{"formula": "tetragonal Rb2AuH5", "sg": "I4mm, no. 107", "case": "+3.6% biaxial strain in (001), no Poisson relaxation", "xc": "HISS+SOC", "calculated Eg^dir [eV]": 2.955, "strain energy [meV/atom]": 4.515, "average in-plane stress (tensile positive) [GPa]": 0.940}
{"formula": "rhombohedral Mg4HgSTe4", "sg": "R3m, no. 160", "case": "same cell size and shape as Cd4HgSTe4", "xc": "r²SCAN", "calculated Eg^dir [eV]": 1.017}
{"formula": "KRbAu2", "sg": "P4/mmm", "xc": "PBE0", "calculated Eg^dir [eV]": 2.488}
{"formula": "monoclinic PbCl2 (lead chloride)", "sg": "P2_1/m, no. 11", "experiment": "PbCl2 (orthorhombic, Pnma): band gap = 4.86 eV (5 K, from n=1 and n=2 excitons, assumed hydrogenic, exciton series)", "xc": "HSE", "calculated Eg^dir [eV]": 4.699}
{"formula": "MgZn4Se3Te2", "sg": "Cm", "case": "+1% biaxial strain in the (001) plane", "xc": "HSE", "calculated Eg^dir [eV]": 2.201}
{"formula": "orthorhombic K3RbBr4", "sg": "Cmmm, no. 65", "xc": "DD-RSH-CAM", "calculated Eg^dir [eV]": 7.711}
{"formula": "AlB2N3", "sg": "P63mc", "case": "-1.5% biaxial strain in the (0001) plane", "xc": "HSE", "calculated Eg^dir [eV]": 6.429}
{"formula": "orthorhombic Pb3SiO8", "sg": "Cmmm, no. 65", "xc": "HSE", "calculated Eg^dir [eV]": 0.350}
{"formula": "zinc-blende cadmium sulfide", "sg": "F-43m, no. 216", "experiment": "band gap = 2.5 eV (β, zincblende)", "xc": "HSE", "calculated Eg^dir [eV]": 2.134}
{"formula": "tetragonal Mg2AgInS4", "sg": "I-42m, no. 121", "xc": "HISS", "calculated Eg^dir [eV]": 3.326}
{"formula": "In2Ga2AsSb3", "sg": "Pmm2", "xc": "HSE", "calculated Eg^dir [eV]": 0.196}
{"formula": "rhombohedral lanthanum gallate", "sg": "R-3c, no. 167", "case": "+3.6% biaxial strain in (0001), no Poisson relaxation", "experiment": "unstrained LaGaO3 (Pnma): band gap = 4.4 eV", "xc": "HSE", "calculated Eg^dir [eV]": 4.574}
{"formula": "monoclinic SO3 (sulfur trioxide)", "sg": "P2_1/c, no. 14", "case": "+1% (010) biaxial strain", "xc": "r2SCAN+rVV10", "calculated Eg^dir [eV]": 6.221}
{"formula": "orthorhombic Mg2GeO4 (magnesium orthogermanate)", "sg": "Fddd, no. 70", "experiment": "Mg2GeO4 (spinel, Fd-3m): optical gap = 5.1 eV (film, spectroscopic ellipsometry)", "xc": "HSE", "calculated Eg^dir [eV]": 5.000, "hole effective mass (harmonic mean over directions) [m_e]": 1.366}
{"formula": "NaZnSO4F", "sg": "C2/c", "xc": "evGW@r2SCAN", "calculated Eg^dir [eV]": 8.965}
{"formula": "monoclinic Cd4SSe3", "sg": "Pm, no. 6", "xc": "HSE", "calculated Eg^dir [eV]": 1.621}
{"formula": "rhombohedral Sc3Y2Al2N7", "sg": "R-3m, no. 166", "xc": "TASK", "calculated Eg^dir [eV]": 1.984}
{"formula": "tetragonal Ba2CaSbBr2Cl", "sg": "P4/mmm, no. 123", "case": "same cell size and shape as Sr2CaSbBr2Cl", "xc": "HSE", "calculated Eg^dir [eV]": 1.149}
{"formula": "orthorhombic Cu2SiO3", "sg": "Cmc2_1, no. 36", "xc": "GW (G0W0 from r2SCAN)", "calculated Eg^dir [eV]": 3.072}
{"formula": "trigonal InGa7Se6S2", "sg": "P3m1, no. 156", "case": "[11-20] axis strained uniaxially by -1%", "xc": "rVV10", "calculated Eg^dir [eV]": 0.377}
{"formula": "Sr2TaNO3", "sg": "Cmcm", "case": "-3.6% biaxial strain in the (010) plane", "xc": "HSE03", "calculated Eg^dir [eV]": 1.585}
{"formula": "monoclinic C2BiO3", "sg": "C2/m, no. 12", "case": "-1.6% (100) biaxial strain", "xc": "HSE06+D3", "calculated Eg^dir [eV]": 3.830, "strain energy [meV/atom]": 3.874, "average in-plane stress (tensile positive) [GPa]": -2.490}
{"formula": "rhombohedral CdB2TiO6", "sg": "R-3, no. 148", "xc": "LDA+U", "calculated Eg^dir [eV]": 3.105}
{"formula": "monoclinic Pb3Zn2S5", "sg": "C2/m, no. 12", "xc": "LDA", "calculated Eg^dir [eV]": 0.299}
{"formula": "Pb4Se3Te", "sg": "R-3m", "xc": "HISS", "calculated Eg^dir [eV]": 0.984}
{"formula": "rhombohedral AlGeS", "sg": "R-3m, no. 166", "xc": "HSE06+D3(BJ)", "calculated Eg^dir [eV]": 1.080}
{"formula": "Rb2TlKH4", "sg": "Cmmm", "xc": "rev-vdW-DF2", "calculated Eg^dir [eV]": 1.899}
{"formula": "triclinic CuAgSe4O10", "sg": "P-1, no. 2", "xc": "r2SCAN+D3(BJ)", "calculated Eg^dir [eV]": 0.753}
{"formula": "Cs2SrCl4", "sg": "I4/mmm", "case": "on the lattice of Cs2CaCl4", "xc": "HSE", "calculated Eg^dir [eV]": 6.455}
{"formula": "rhombohedral Ca2HgO3", "sg": "R-3m, no. 166", "xc": "SCAN+rVV10", "calculated Eg^dir [eV]": 3.023}
{"formula": "monoclinic MgZnO2", "sg": "C2/m, no. 12", "case": "under 5 GPa pressure", "experiment": "MgZnO2 (alloy, P63mc): band gap = 4.5 eV (film)", "xc": "GGA-PBEsol", "calculated Eg^dir [eV]": 2.488}
{"formula": "tetragonal In3Al2P5", "sg": "I-4m2, no. 119", "case": "-2% (001) biaxial strain", "experiment": "In3Al2P5 (alloy, P63mc): band gap = 2.23 eV (nanostructure, 300 K, photoluminescence)", "xc": "TASK", "calculated Eg^dir [eV]": 2.233}